* orthorhombic PtSi in Pnma: r2SCAN meta-GGA shear modulus 77 GPa, Young's modulus of elasticity 202 GPa
* AlCd2LiTe4 in Pmn21, #31: r2SCAN+rVV10 shear modulus 14 GPa, Young's modulus of elasticity 36 GPa
* lambda-cobalt(IV) oxide: r2SCAN meta-GGA shear modulus 57 GPa, Young's modulus of elasticity 147 GPa
* Al2Li2S3Se in C2, #5: r2SCAN meta-GGA shear modulus 23 GPa, Young's modulus of elasticity 60 GPa
* O2Sc2Ta7 in I4/mmm, #139: r2SCAN meta-GGA shear modulus 71 GPa, Young's modulus of elasticity 190 GPa
* AcS3Sc in Pnma, #62: r2SCAN+rVV10 shear modulus 39 GPa, Young's modulus of elasticity 100 GPa
* Cu6MnO32PbW8 in C2, #5: r2SCAN+U shear modulus 36 GPa, Young's modulus of elasticity 99 GPa
* CuS4Zn3 in I-42m, #121: r2SCAN meta-GGA shear modulus 27 GPa, Young's modulus of elasticity 73 GPa
* Al7Mn7Ni2 in Pmmm, #47: r2SCAN meta-GGA shear modulus 82 GPa, Young's modulus of elasticity 200 GPa
* Ir3Sc5 in P4/ncc, #130: r2SCAN meta-GGA shear modulus 30 GPa, Young's modulus of elasticity 83 GPa
* AgBa3Cu5Li in P21/m, #11: r2SCAN meta-GGA shear modulus 11 GPa, Young's modulus of elasticity 30 GPa
* Ge2O4Sn in Pbam, #55: r2SCAN meta-GGA shear modulus 27 GPa, Young's modulus of elasticity 72 GPa
* CuIr2Rh2 in R-3m, #166: r2SCAN meta-GGA shear modulus 151 GPa, Young's modulus of elasticity 386 GPa
* Cd2SSe in I41/amd, #141: r2SCAN+rVV10 shear modulus 38 GPa, Young's modulus of elasticity 98 GPa
* Al4Fe3Mn in I4/mmm, #139: r2SCAN meta-GGA shear modulus 57 GPa, Young's modulus of elasticity 148 GPa
* Cu4LiO5 in I4/m, #87: DFT (PBEsol) shear modulus 54 GPa, Young's modulus of elasticity 146 GPa
* AlB2-type ZrB2 in P6/mmm: r2SCAN meta-GGA shear modulus 239 GPa, Young's modulus of elasticity 540 GPa [measured: shear modulus = 225 GPa (298 K, common value for TiB2, ZrB2 and HfB2), Young's modulus = 490 GPa (ceramic, >95% dense)]
* Ga2NdO6Sm in P21/m, #11: r2SCAN meta-GGA shear modulus 90 GPa, Young's modulus of elasticity 234 GPa
* S3TeZr2 in P-3m1, #164: r2SCAN+rVV10 shear modulus 22 GPa, Young's modulus of elasticity 53 GPa
* C2Cl2Zr3 in R-3m, #166: r2SCAN meta-GGA shear modulus 32 GPa, Young's modulus of elasticity 80 GPa
* AsSYZr in R3m, #160: DFT (PBEsol) shear modulus 71 GPa, Young's modulus of elasticity 175 GPa
* As3GeLiSi2 in P63/m, #176: r2SCAN+rVV10 shear modulus 10 GPa, Young's modulus of elasticity 27 GPa
* Ni15O32Si8V in Cm, #8: r2SCAN+U shear modulus 96 GPa, Young's modulus of elasticity 252 GPa
* N3ScZr2 in Immm, #71: r2SCAN meta-GGA shear modulus 173 GPa, Young's modulus of elasticity 421 GPa
* Al2SiZr3 in Pnma, #62: r2SCAN meta-GGA shear modulus 76 GPa, Young's modulus of elasticity 189 GPa
* AlAs4K4Nb in I222, #23: r2SCAN+rVV10 shear modulus 11 GPa, Young's modulus of elasticity 28 GPa
* Cd3S4Zn in P-43m, #215: r2SCAN meta-GGA shear modulus 20 GPa, Young's modulus of elasticity 55 GPa
* Ge2Ir2O3 in P-1: r2SCAN meta-GGA shear modulus 47 GPa, Young's modulus of elasticity 116 GPa
* Mg7MnScGa8Al7O32 in P1: r2SCAN meta-GGA shear modulus 110 GPa, Young's modulus of elasticity 279 GPa
* As3LiO8 in P21/c, #14: r2SCAN+rVV10 shear modulus 113 GPa, Young's modulus of elasticity 282 GPa
* orthorhombic neodymium cobalt oxide in Pnma, #62: r2SCAN meta-GGA shear modulus 101 GPa, Young's modulus of elasticity 259 GPa
* CNNbTi in P4/mmm, #123: r2SCAN meta-GGA shear modulus 205 GPa, Young's modulus of elasticity 502 GPa [measured: CNNbTi (alloy, Fm-3m): Young's modulus = 460 GPa (sound velocity)]